Calculated properties

crystal	space group	theory	remark	ΔHf [eV per atom]	experiment
Rh₅Nb	Cmmm, orthorhombic	PBEsol	-	-0.35	-
SnGe₂SiO₈	Immm, orthorhombic	PBEsol	-	-1.97	-
In6PAs3Sb2	P3m1	LDA	doubtful: it includes the strain energy of another functional's geometry	-0.12	-
InBiSb₂S₆	Imm2, orthorhombic	MS-B86bl	doubtful: it includes the strain energy of another functional's geometry	0.12	-
Zr3Se4Te2	P-3m1	rev-vdW-DF2	-	-1.21	-
Ga4NP2As	R3m	PBEsol	-	-0.22	-
Li₂RbCsTe₂	P4mm, tetragonal	PBEsol	-	-1.07	-
SnGa₃Ca₄Ba₄	P1, triclinic	PET-OMAD-S (machine-learned potential)	-	-0.33	-
Li9NS3	Pm-3m	LDA	doubtful: it includes the strain energy of another functional's geometry	-1.24	-
La₈Se₃O	Cm, monoclinic	PBEsol	-	-1.26	-
SnTiO₄	I-4m2, tetragonal	MS2	doubtful: it includes the strain energy of another functional's geometry	-2.39	-
Cu₃Rh₂Mo₃	P-4m2, tetragonal	HSE06	-	0.10	-
CdFeRhSc	F-43m, cubic	PBEsol	-	-0.16	-
Pt₂IrCo₂Gd	Imma, orthorhombic	PBEsol	-	-0.37	-
Ag₄Si	Cmmm, orthorhombic	optPBE-vdW	-	0.17	-
cubic SrF₂	-	RPA@r2SCAN	-	-4.20	formation enthalpy -289 kcal/mol (298 K)
Sb2ZrO5	Cmc21	optB86b-vdW	doubtful: it includes the strain energy of another functional's geometry	-2.23	-
AuCuPd₂V₆	Amm2, orthorhombic	r²SCAN	-	-0.13	-
ZnLaSbN	R3m, rhombohedral	MACE-MPA-0 (machine-learned potential)	-	-0.78	-
Sn₂CGe	I-42d, tetragonal	MS2	doubtful: it includes the strain energy of another functional's geometry	0.51	-
Cu₃InY₂O₆	C2/m, monoclinic	MACE-MPA-0 (machine-learned potential)	-	-2.06	-
TiTe₂S	P2₁/m, monoclinic	r2SCAN+SOC	doubtful: it includes the strain energy of another functional's geometry	-0.74	-
Pd₃Nb₃Ti₃Zr₂Hf	Cmm2, orthorhombic	PBEsol	-	-0.33	-
Nb₂CaO₆	C2/m, monoclinic	HSE06	-	-2.97	Nb2CaO6 (Pbcn): formation enthalpy -2664 kJ/mol (powder, 298.15 K)
Ti6Se5O	P-62m	r²SCAN	-	-1.35	-
CaMg3H4N4	P2	TM	-	-0.61	-
CoNiCuSn2	P3m1	PBEsol	-	-0.13	-
BaSrPdAg	F-43m	r²SCAN	-	-0.37	-
In₃Al₅	Amm2, orthorhombic	PET-MAD-S 1.6 (machine-learned potential)	doubtful: it relaxed to a cell whose proportions differ from the given one's by over 8%	0.18	-
Ca2BN2Br	R-3m	MS-B86bl	-	-1.37	-
SnAu₂Ni₂Ag	Imm2, orthorhombic	r2SCAN+rVV10	-	0.12	-
Ca₂OTe	I-42d, tetragonal	SevenNet-l3i5 (machine-learned potential)	-	-2.15	-